DFT results

r²SCAN predicts that Al2 Ni1 [P-3m1, No. 164] (-2.4% uniaxial strain along [0001], other dimensions held) has a mean density of states in a window of roughly ±0.2 eV centred on EF of 0.375 states/eV per atom.

r²SCAN gives Hf2Ag [I4/mmm] a formation enthalpy of -0.1 eV/atom.

PBE gives clinoenstatite-type MgGeO3 a me* of 0.35 m0.

PBEsol predicts that Co1 Cu2 Se4 Sn1 [C2, No. 5] has a formation enthalpy of -0.1 eV/atom.

SevenNet-0 (machine-learned potential) predicts that In1 Li7 O4 [C2/m, No. 12] has a compression modulus of 41 GPa.

rigid-ion Morse (force field) predicts that Si2GeO6 [C2] has a mean atomic volume of 14 Å³ per atom.

r²SCAN predicts that C2 Ti1 W1 [P-6m2, No. 187] has a mean density of states in a window of roughly ±0.2 eV centred on EF of 0.352 states/eV per atom and an average vF of 6.437 10⁵ m/s.

AM05 predicts that Ir2PtNiSi4 [Pm] (-3% biaxial strain in the (100) plane) has a mean density of states in a window of roughly ±0.2 eV centred on EF of 0.269 states/eV per atom, a strain-induced change in total energy of 30.83 meV per atom and an average in-plane stress (tensile positive) of -11.99 GPa.

optB86b-vdW predicts that Al2 Ni1 Ta1 [I-4m2, No. 119] (-4.5% uniaxial strain along [001]) has a mean density of states in a window of roughly ±0.2 eV centred on EF of 0.747 states/eV per atom, an average vF of 3.113 10⁵ m/s, a strain-induced change in total energy of 11.90 meV per atom and a longitudinal stress in uniaxial tension (+) or compression (−) of -5.457 GPa.

PBE predicts that Cr1 Mo1 O6 [P4/mmm, No. 123] (on the lattice of WMoO6) has a magnetic moment of 0.0 μB/atom.

mBJ predicts that H1 Na1 O1 [Pbcm, No. 57] (+0.75% biaxial strain in the (010) plane) has a theoretical lowest direct bandgap of 6.776 eV.

MACE-MPA-0 (machine-learned potential) predicts that WSiC2 [P63mc] (-2% biaxial strain in the (0001) plane) has a mean atomic volume of 11 Å³ per atom.

PBEsol gives PdNiGaAl [P4mm] a mean density of states in a window of roughly ±0.2 eV centred on EF of 0.367 states/eV per atom and an average vF of 7.981 10⁵ m/s.

PBEsol gives Ag1 I2 Rb1 [P-3m1, No. 164] a me* of 0.23 m0.

SevenNet-l3i5 (machine-learned potential) gives NaH2P3O9 [P-1] a lowest optical-branch frequency at the BZ center (negative for an imaginary mode) of 71.69 cm^-1.

PBEsol predicts that rhombohedral GeSe has a compression modulus of 47 GPa. When GeSe (Pnma) is measured, the bulk modulus is 37.9 GPa.

MACE-MPA-0 (machine-learned potential) predicts that Ge5SiN8 [R-3m] has a formation enthalpy of -0.2 eV/atom.

PW91 gives F1 P1 Pb1 Sn1 [Amm2, No. 38] (at 4 GPa) a mean density of states in a window of roughly ±0.2 eV centred on EF of 0.253 states/eV per atom and an average vF of 5.788 10⁵ m/s.

PBE predicts that Si6 Ta2 Ti1 [C222, No. 21] has a mean density of states in a window of roughly ±0.2 eV centred on EF of 0.235 states/eV per atom.

RPBE gives Ge1 O3 Zn2 [Cm, No. 8] a formation enthalpy of -1.1 eV/atom.

PBEsol predicts that BaSrHf2O6 [P4/mmm] (at 2.5 GPa) has a theoretical bandgap of 3.7 eV.

rev-vdW-DF2 gives ordered W0.5Mo0.5Te2 [Cm, No. 8] a lattice parameter a of 14.28 angstrom, a lattice constant b of 3.542 angstrom, a cell length c of 6.134 angstrom, a density ρ of 8.548 g/cm^3, an average nearest-neighbor distance of 2.733 angstrom and a conventional unit cell angle β of 98.25 °.

PET-MAD-S 1.6+D3(BJ) (machine-learned potential) gives Bi3 Sb1 Se6 [R3m, No. 160] a lowest optical-branch frequency at the BZ center (negative for an imaginary mode) of 18.49 cm^-1.

PBE+U predicts that As12 Eu3 Sn3 Sr11 [R3, No. 146] has a maximum local spin moment of 6.740 μ_B.